compound; space group; theory; result; expt.
K3SbO4; No. 13; r²SCAN; B0 56 GPa; -
(101)-oriented MnCu2I4 surface; No. 121; r²SCAN; ionization energy 5.54 eV; -
(10-11)-oriented Ru3CoY2 surface; No. 166; r²SCAN; surface energy per unit area 1.91 J/m2; -
FeTi4Sb2; No. 140; r²SCAN; magnetic moment 0.00 μB/atom; -
Ag4LiF7; No. 1; r²SCAN; calculated minimum direct energy gap 0.52 eV; -
(21-30)-oriented TlSr3N surface; No. 194; r²SCAN+rVV10; workfunction 2.83 eV; -
chalcopyrite GaAgTe2; -; AFQMC on the volume (with the RPA's size correction); "AFQMC atomic volume 30.16 Å³/atom; AFQMC volume correction 0.1 %; B_AFQMC 49 GPa"; volume = 29.51 Å³/atom (diffraction), bulk modulus = 35.7 GPa (chalcopyrite)
Ho4AsS3; No. 221; r²SCAN; "excess of the DOS just below EF over the DOS just above EF -9 %; DOS on the side of EF with fewer states 0.33 per eV per atom"; -